Simulation summary

## WS2 (space group P63/mmc)
GLLB-SC results
hole effective mass (harmonic mean over directions): 0.660 m_0
experiment: WS2 (single layer, P63/mmc): hole mass = 0.4 m_e (monolayer, film, 110 K, ARPES)

## FePdPb₄ (space group #97)
DFT (PBEsol) results
lattice parameter along the a axis: 6.832 Å
c: 5.729 Å
crystallographic density Dx: 12.31 g cm⁻³
average nearest-neighbor distance: 2.905 Å
mean interatomic distance between lead and its 15 nearest neighbouring atoms: 3.367 Å

## MoWO6 (space group Amm2)
PET-OMAD-S (machine-learned potential) results
shear modulus (VRH average): 58.08 GPa
VRH Young's modulus: 152.5 GPa
ν_VRH: 0.313
polycrystalline longitudinal sound velocity: 6.185 km/s
shear sound speed (polycrystalline): 3.229 km/s
θD from elastic constants: 446.2 K

## wolfram, neutral Hᵢ center, cell size N_atoms = 32
DFT (PBE) results
electronic density of states near the Fermi level (within about 0.4 eV): 0.507 states/eV per atom